Simulation summary

orthorhombic Hf2SSe3 [#31], two-dimensional structure, 2 layers by rVV10 -> calculated minimum direct band gap 0.652 eV; vs experiment: bulk Hf2SSe3 (alloy, P-3m1): band gap = 1.35 eV (300 K, optical absorption edge)
triclinic CuWO4, (110) face, 3.4 Å film by DFT-PBEsol (remark: not the ground state) -> surface energy γ 0.4 J/m²
Sr2RuRhO6 [R-3], neutral H interstitial, 30-atom cell by DFT-PBEsol (remark: doubtful: the moment doesn't fit the electron count, so bands are partly filled on this k-mesh) -> density of states within about 0.4 eV of the Fermi energy 0.419 states/eV per atom, spin polarization near the Fermi level -14.09 %, total magnetization of the cell 7.231 μB, largest atomic spin magnetic moment 1.312 μB
Pt5Cu6Zn [Immm], (001) surface, 11.4 Å film by DFT-r2SCAN -> surface energy γ 1.9 J/m²
GaAl3Sb4 [Pm], In substituting for Ga, 1 in 4 by DFT-HSE06 (remark: doubtful: it includes the strain energy of another functional's geometry) -> energy of substitution 0.1 eV
rhombohedral In2GaN3 [#146], Al substitutional on Ga (site 2 of 2), 1 in 8 by DFT-r2SCAN -> lattice constant a 5.919 Å, lattice parameter c 16.66 Å, avg. dopant–NN distance (4 neighbors) 1.935 Å, relative variation of the volume per atom -0.354 %
triclinic CoBiAsO5 [#2], Sn substitutional on Bi, 1 in 4 by DFT-r2SCAN -> lattice constant a 5.249 Å, lattice parameter b 6.858 Å, lattice parameter c 6.740 Å, avg. dopant–NN distance (5 neighbors) 2.263 Å, relative variation of the volume per atom -1.371 %
monoclinic Li2MoOF5 [#8], neutral Cu interstitial, 27-atom cell by DFT-PBEsol (remark: doubtful: the moment doesn't fit the electron count, so bands are partly filled on this k-mesh) -> total magnetization of the cell 3.421 μB, largest atomic spin magnetic moment 0.751 μB
trigonal B6P2AsSb3 [#156], neutral native Sb interstitial, 48-atom cell, from the pure elements by SOGGA (remark: doubtful: it includes the strain energy of another functional's geometry) -> E_form 5.8 eV
tetragonal GdPt2Ge2 [#129], (100) face, 6.4 Å film by DFT-r2SCAN -> net magnetic moment μ 1.5 μ_B/atom
tetragonal spinel ZnV2O4 by HSE12 (remark: not the ground state) -> largest atomic spin magnetic moment 1.665 μB; vs experiment: ordered moment = 0.65 μB (for V, 1.8 K, neutron powder diffraction)
rhombohedral Bi6TeO12 [#148] by DFT-PBEsol -> elastic stiffness c13 71.98 GPa, elastic stiffness c33 210.3 GPa, elastic stiffness c44 27.70 GPa, ν_VRH 0.365
ScSe2 [C2/m], (001) surface, 10.4 Å film by DFT-HSE06 -> ⟨d_NN⟩ 2.524 Å, geometric slab thickness excluding atomic radii 8.224 Å, shortest interatomic distance 2.374 Å
rhombohedral HgZn3S3Se [#160], neutral Hg antisite on the S site (site 3 of 3), 32-atom cell by RS-DDH+SOC -> calculated width of the largest electronic gap close to E_F 1.491 eV, calculated HOMO-LUMO energy gap ΔE_HL 0.498 eV
tetragonal Sc4Rh8Zn2CdGa [#139] by BEEF-vdW -> density of states within about 0.4 eV of the Fermi energy 0.427 states/eV per atom
orthorhombic Ca2SnO4 [#55], (100) face, 8.6 Å film by rigid-ion Morse (force field) -> surface energy γ 1.7 J/m²
tetragonal Zr5Mo [#123], (101) face, 12.7 Å film by SOGGA (remark: doubtful: the cells may differ in a second way, such as a distortion that only some of them made, so their differences needn't come from the stated change) -> density of states within about 0.2 eV of the Fermi energy 1.292 states/eV per atom
Ni4In2Sn5Bi [P-42m] by PET-OMat-S (machine-learned potential) -> ΔE_f -0.1 eV per atom
rhombohedral SnGeSeTe [#160], (010) face, 4.2 Å film by DFT-r2SCAN -> ionization potential 4.8 eV
cubic CrRh3 [#221] by HSEsol -> density of states within about 0.4 eV of the Fermi energy 0.719 states/eV per atom, spin polarization near the Fermi level 19.85 %, largest atomic spin magnetic moment 3.192 μB
MgSc2Pd3 [P4/mmm] by WC -> mean atomic volume 17 Å³/atom
monoclinic Ta2CrS6 [#12], two-dimensional structure, 1 layer by PBEsol+SOC -> net magnetic moment μ 0.3 μ_B/atom
monoclinic Cd5Zn2Se7 [#8], P substitutional on Se (site 1 of 7), 1 in 21 by DFT-HSE06 -> calculated width of the largest electronic gap close to E_F 1.283 eV, calculated HOMO-LUMO energy gap ΔE_HL 0.000 eV
orthorhombic CsGaBr4 [#62], (100) face, 12.2 Å film by r2SCAN+D4 -> ionization potential 7.1 eV
tetragonal Sc2RuCo [#123], (110) face, 4.4 Å film by DFT-HSE06 (remark: doubtful: the cells may be in different spin or electronic states, so their differences needn't come from the stated change) -> largest atomic spin magnetic moment 1.866 μB
YNiGe3 [Cmmm], (100) surface, 6.1 Å film by DFT-HSE06 (remark: doubtful: it includes the strain energy of another functional's geometry) -> surface energy γ 1.3 J/m²
monoclinic TiSnS4 [#14], (001) face, 9.1 Å film by DFT-r2SCAN -> electron affinity (EA) 5.1 eV
orthorhombic RuNi5 [#59], (010) face, 11.2 Å film by DFT-PBEsol -> density of states within about 0.2 eV of the Fermi energy 1.746 states/eV per atom, spin polarization near the Fermi level -9.55 %, largest atomic spin magnetic moment 0.486 μB
trigonal Pt2PTe3 [#164] by MACE-MPA-0 (machine-learned potential) -> shear modulus (VRH average) 11.70 GPa, polycrystalline Young's modulus (Hill) 30.10 GPa, elastic stiffness c11 109.2 GPa, elastic stiffness c12 49.72 GPa, elastic stiffness c13 18.30 GPa, elastic stiffness c33 6.00 GPa
orthorhombic Ca4AuSnN2 [#38], (110) face, 7.1 Å film by DFT (LDA) -> workfunction 2.9 eV
monoclinic Hf2Ti2SnS10 [#12], two-dimensional structure, 2 layers by r2SCAN+D3(BJ) -> cleaving energy 0.4 J/m²
trigonal BaCaCu2Si2 [#164], (11-20) face, 6.1 Å film by AM05 -> workfunction 2.8 eV